First-principles data

| formula | space group | system | functional | theoretical bandgap energy [eV] | experiment |
|---|---|---|---|---|---|
| Ga2Al3P4As | Imm2 | -2.4% biaxial strain in the (010) plane | HSE06 hybrid DFT | 1.8 | - |
| Ca4Pt2FeNiN2 | I4/mmm | -1.6% biaxial strain in the (001) plane | DFT (PBEsol) | 0.0 | - |
| 2H-AgAlO2 | - | sheared by +3.38% between the [11-20] and [0001] axes | HSE06 hybrid DFT | 2.9 | unstrained AgAlO2 (β, cristobalite type): band gap = 2.95 eV |
| orthorhombic CaSnPbTe3 | Imm2, No. 44 | - | HSE06 hybrid DFT | 1.3 | - |
| tetragonal KNa2PO4 | I-42m, No. 121 | - | DD-RSH-CAM | 9.1 | - |
| KHI2 | C2/c | - | HSE06 hybrid DFT | 4.7 | - |
| tetragonal Sc2MoGa5 | I4mm, No. 107 | - | MS-PBEl | 0.0 | - |
| HgGa4P4S | R3m | - | HSE06 hybrid DFT | 2.1 | - |
| tetragonal Co2PdPt5 | I4/mmm, No. 139 | +2.4% axial strain along [001] at fixed cross-section | MS0 | 0.0 | - |
| trigonal CsLiCdS2 | P3m1, No. 156 | - | HSE06 hybrid DFT | 2.5 | - |
| tetragonal MgPb2ZnSe4 | P-42m, No. 111 | lattice parameters set to MgCd2ZnSe4 values | DFT-LDA | 0.0 | - |
| SrCaIn2Sn8 | C2/m | - | HISS | 0.0 | - |
| orthorhombic GaAl2N3 | Imm2, No. 44 | biaxially strained by -2% in the (001) plane | DD-r2SCANH | 5.1 | GaAl2N3 (alloy, P63mc): band gap = 4.87 eV (film, optical transmittance and reflectance) |
| orthorhombic GaO | Immm, No. 71 | - | HSE06 hybrid DFT | 3.1 | - |
| monoclinic Sr4SnGeO8 | C2/m, No. 12 | - | SG4 | 2.8 | - |
| Ta2NbSi | Ama2 | +1% biaxial strain in the (010) plane, other dimensions held | HSE06 hybrid DFT | 0.0 | - |
| rhombohedral Ti2Cu2C | R-3m, No. 166 | - | LAK | 0.0 | - |
| IBr3 | P-1 | at 2 GPa | DD-RSH-CAM | 2.2 | - |
| cubic CrFeCoPb | F-43m, No. 216 | - | SCAN | 0.0 | - |
| orthorhombic MgPd5 | Cmmm, No. 65 | biaxially strained by +2.4% in the (001) plane | r2SCAN+SOC | 0.0 | - |
| orthorhombic TaNbMo | Imma, No. 74 | - | HSEsol | 0.0 | - |
| AlB2N3 | P3m1 | - | PBEsol+D3 | 2.8 | - |
| tetragonal LiCuH | P4/mmm, No. 123 | - | HSE06 hybrid DFT | 0.0 | - |
| orthorhombic ordered Sn0.5Ge0.1Si0.4 | Imm2, No. 44 | - | TASK | 0.9 | - |